We ran HISS on a (110) film of EuIn4 (about 9 Å thick, with Sn for the outermost In) and found that its E_vac − E_F is 3.89 eV. When Zr4AgZn (P4/mmm) is calculated with PBEsol, the ΔH_f is -0.16 eV/atom. When MgB2GeO6 (R-3) is calculated with LDA (remark: doubtful: it includes the strain energy of another functional's geometry), the ΔH_f is -2.63 eV/atom. When anatase (TiO2) is calculated with MACE-MPA-0 (machine-learned potential), the V/N is 11.8 A^3/atom. Experimentally, TiO2 (I41/amd) has a volume of 11.35 Å³/atom (298 K, diffraction). When a H_i⁰ center in ordered CaIn0.5Ga0.5N (P4mm) (24-atom supercell) is calculated with HSE06 (remark: doubtful), the DOS within ~0.4 eV of E_F is 0.075 states/eV per atom. When Ti4Nb3C3N4 (I4mm) is calculated with LAK (remark: doubtful: it includes the strain energy of another functional's geometry), the ΔH_f is -1.25 eV/atom. We ran PBEsol on a (10-10) slab of RuAl6Si2 (P-62m) (17.5 Å thin film) and found that its γ_surf is 1.03 J/m2. When a (100) slab of ordered RbCl0.8I0.2 (I4/mmm) (9.6 Å thin film) is calculated with SG4, the calculated band-gap energy is 3.25 eV. When a (11-20) slab of Mo2CrRuN4 (P3m1) (4.2 Å thin film) is calculated with r²SCAN, the E_vac − E_F is 4.23 eV. We ran rMS-RPBEl on a Sb_Y⁰ center (next to 1 Ge, 2 Sb and 3 Se) in Y6Ge2SbSe3 (P-1) (36 atoms per supercell, pure elements as reference) (remark: doubtful: it includes the strain energy of another functional's geometry) and found that its formation energy is 3.11 eV. When a neutral Ti vacancy in Zr4TiNbN6 (P3m1) (48-atom cell, from the pure elements) is calculated with r²SCAN, the formation energy is 2.71 eV. We ran PBEsol on a Cu_Zn center (3-fold site) in Sr2PdZn5 (P21/m) (site fraction 1/20) and found that its lattice parameter a is 4.465 Å, its cell parameter along the b axis is 9.042 Å, its c-axis lattice parameter is 8.381 Å, its ⟨d⟩ from the doped site to its 3 NNs is 2.548 Å and its atomic volume change ΔΩ/Ω_0 is -0.650 %.